monoclinic GaRh4CoFe6 (P2/m) by r2SCAN => volume per atom 12.9 Å³/atom
cubic WTa3 (Pm-3n) by r2SCAN => volume per atom 17.8 Å³/atom
tetragonal Al3LaTe6 (P4/ncc) by r²SCAN+rVV10 => volume per atom 33.1 Å³/atom
cubic VRb3S4 (I-43m) by r²SCAN+rVV10 => volume per atom 30.4 Å³/atom [measured: VRb3S4 (Pnma): volume = 29.94 Å³/atom (153 K, diffraction)]
orthorhombic AuCu2Ge (Pmn2_1) by r2SCAN => volume per atom 14.2 Å³/atom
orthorhombic GaFe3O6 (Pna2_1) by HSE06 => volume per atom 10.5 Å³/atom
hexagonal Mn3CrMoSc (P6_3mc), nonmagnetic calculation by r2SCAN => volume per atom 13.0 Å³/atom
ScB3S6 (P21/c) by r²SCAN+rVV10 => volume per atom 20.2 Å³/atom
trigonal ScSb3Te6 (P-3m1) by r²SCAN+rVV10 => volume per atom 31.3 Å³/atom
monoclinic BiYSr2Se5 (C2/m) by r2SCAN => volume per atom 31.4 Å³/atom
triclinic MoBiS3 (P1) by r²SCAN+rVV10 => volume per atom 22.5 Å³/atom
monoclinic Fe2Tb2Si2C (C2/m) by r2SCAN => volume per atom 15.8 Å³/atom